First-principles data

We ran DFT (PBEsol) on LaCoAs (I4_1md, #109) (at the lattice parameters of LaRhAs) and found that its density of states within about 0.2 eV of the Fermi level is 1.023 states/eV per atom, its spin polarisation near the Fermi level is -23.84 % and its largest spin moment on one atom is 0.349 μB. When Cu3Sn (Pm-3m, #221) is calculated with DFT-LDA, the density of states within about 0.2 eV of the Fermi level is 0.271 states/eV per atom and the mean Fermi velocity is 11.24 10⁵ m/s. We ran HSE06 hybrid DFT on HfZr3Au2 (P4mm) and found that its density of states within about 0.2 eV of the Fermi level is 0.314 states/eV per atom. When ZrOsSi (P-62m, #189) is calculated with BEEF-vdW, the density of states within about 0.2 eV of the Fermi level is 0.476 states/eV per atom. We ran r²SCAN+rVV10+SOC on HfCuGe (P-6m2, #187) (at the lattice parameters of HfCuSn) and found that its density of states within about 0.2 eV of the Fermi level is 0.410 states/eV per atom. When LaAuCuGa (R3m, #160) (at the lattice parameters of LaNiCuGa) is calculated with r²SCAN+rVV10, the density of states within about 0.2 eV of the Fermi level is 0.639 states/eV per atom and the mean Fermi velocity is 4.262 10⁵ m/s. When CaInLaGa (F-43m, #216) is calculated with OFR2, the density of states within about 0.2 eV of the Fermi level is 0.684 states/eV per atom and the mean Fermi velocity is 5.206 10⁵ m/s. When YScCdAg (P4mm) is calculated with DFT (PBEsol), the density of states within about 0.2 eV of the Fermi level is 0.988 states/eV per atom, the mean Fermi velocity is 2.889 10⁵ m/s, the Drude plasma energy (mean over directions) is 3.725 eV, the Drude plasma energy (in the basal plane) is 4.131 eV, the Drude plasma energy (along c) is 2.739 eV and the resistivity times mean free path, ρλ (mean over directions) is 13.58 10⁻¹⁶ Ω m². When Nb (Fddd, #70) (biaxial ε∥ = +1.5%, (010) plane) is calculated with HSE06 hybrid DFT, the density of states within about 0.2 eV of the Fermi level is 0.897 states/eV per atom, the mean Fermi velocity is 6.370 10⁵ m/s and the mean in-plane stress, positive in tension is 3.041 GPa. We ran DFT-LDA on W3Ta (Pm-3n, #223) and found that its density of states within about 0.2 eV of the Fermi level is 0.686 states/eV per atom. We ran r2SCAN meta-GGA on LaMn2Si2 (I4/mmm, #139) and found that its density of states within about 0.2 eV of the Fermi level is 0.634 states/eV per atom, its spin polarisation near the Fermi level is -43.61 % and its largest spin moment on one atom is 2.512 μB. As measured, it has an ordered moment of 2.74 μB (for Mn, 4.2 K, neutron powder diffraction). When BaPdSnSi2 (I4mm) is calculated with DFT (PBEsol), the density of states within about 0.2 eV of the Fermi level is 0.354 states/eV per atom. When Sc2PN (P4/mmm) (at 3 GPa) is calculated with rVV10, the density of states within about 0.2 eV of the Fermi level is 0.076 states/eV per atom. When Mg2Sc2Cu (I4/mmm, #139) (under uniaxial strain of -1.5% in the [100] direction) is calculated with r2SCAN meta-GGA, the density of states within about 0.2 eV of the Fermi level is 0.665 states/eV per atom. When ZrCu5 (F-43m) is calculated with r2SCAN meta-GGA, the density of states within about 0.2 eV of the Fermi level is 0.537 states/eV per atom, the Drude plasma energy (mean over directions) is 4.195 eV and the resistivity times mean free path, ρλ (mean over directions) is 11.15 10⁻¹⁶ Ω m². We ran DFT (PBEsol) on Ga3NAs2 (P3m1) (at 1.5 GPa) and found that its density of states within about 0.2 eV of the Fermi level is 0.095 states/eV per atom, its Drude plasma energy (mean over directions) is 1.671 eV, its Drude plasma energy (in the basal plane) is 1.852 eV, its Drude plasma energy (along c) is 1.233 eV, its resistivity times mean free path, ρλ (mean over directions) is 82.56 10⁻¹⁶ Ω m² and its resistivity times mean free path, ρλ (in the basal plane) is 68.98 10⁻¹⁶ Ω m².